First-principles data

When Cu2AgAu (P2/m) is calculated with HSE, the DOS near EF (about ±0.2 eV) is 0.225 states/eV per atom and the mean magnitude of the group velocity on the Fermi surface is 11.72 10⁵ m/s.

When MnNi3Ga2 (P-3m1) is calculated with GGA-PBEsol, the DOS near EF (about ±0.2 eV) is 0.591 states/eV per atom, the spin polarization ratio near the Fermi energy is -26.20 % and the max. atomic spin moment ms is 3.271 μB.

We ran optB88-vdW on Ta3InB (Pm-3m) (cell parameters taken from Zr3InB) and found that its DOS near EF (about ±0.2 eV) is 1.298 states/eV per atom.

We ran AM05 on Co4N (tetracobalt nitride) (Pm-3m) (ε_biax = +1.5% in the (111) plane) and found that its DOS near EF (about ±0.2 eV) is 1.364 states/eV per atom, its spin polarization ratio near the Fermi energy is -78.67 %, its max. atomic spin moment ms is 1.901 μB, its strain energy is 4.928 meV atom⁻¹ and its mean in-plane normal stress in the tension-positive convention is 5.324 GPa. As measured, Co4N (Pm-3m) has an ordered moment of 1.48 μB (film, for Co, 300 K, XMCD).

When La2ZrScGe2 (Immm) (2 GPa) is calculated with GGA-PBEsol, the DOS near EF (about ±0.2 eV) is 1.311 states/eV per atom.

We ran HSE on TaW2Mo (Immm) (16 GPa) and found that its DOS near EF (about ±0.2 eV) is 0.303 states/eV per atom and its mean magnitude of the group velocity on the Fermi surface is 9.115 10⁵ m/s.

When Mo2TiSi3 (Amm2) (ε_[010] = -1.5%, uniaxial) is calculated with MS-PBEl, the DOS near EF (about ±0.2 eV) is 0.141 states/eV per atom, the strain energy is 3.423 meV atom⁻¹ and the uniaxial normal stress (compression negative) is -5.008 GPa.

When WCu3 (P63/mmc) is calculated with GGA-PBEsol, the DOS near EF (about ±0.2 eV) is 0.665 states/eV per atom.

We ran HSE12s+SOC on Mg3Ir2RhGa3 (P-62m) and found that its DOS near EF (about ±0.2 eV) is 0.303 states/eV per atom.

We ran r²SCAN on ZrHfGe2Sb2 (P4mm) and found that its DOS near EF (about ±0.2 eV) is 0.323 states/eV per atom, its orientationally averaged unscreened plasma frequency is 4.494 eV, its ωp (basal plane) is 5.234 eV, its directionally averaged resistivity–mean free path product is 18.55 10⁻¹⁶ Ω m² and its ρ0λ within the basal plane is 13.78 10⁻¹⁶ Ω m².

When LaZnGa2 (R-3m) is calculated with r²SCAN, the DOS near EF (about ±0.2 eV) is 0.336 states/eV per atom, the mean magnitude of the group velocity on the Fermi surface is 6.281 10⁵ m/s, the orientationally averaged unscreened plasma frequency is 4.136 eV, the ωp (basal plane) is 4.218 eV, the bare c-axis plasma frequency ωp,c is 3.967 eV and the directionally averaged resistivity–mean free path product is 19.76 10⁻¹⁶ Ω m².

We ran HSE on Y3PdAg2 (P4/mmm) (1 GPa) and found that its DOS near EF (about ±0.2 eV) is 0.640 states/eV per atom.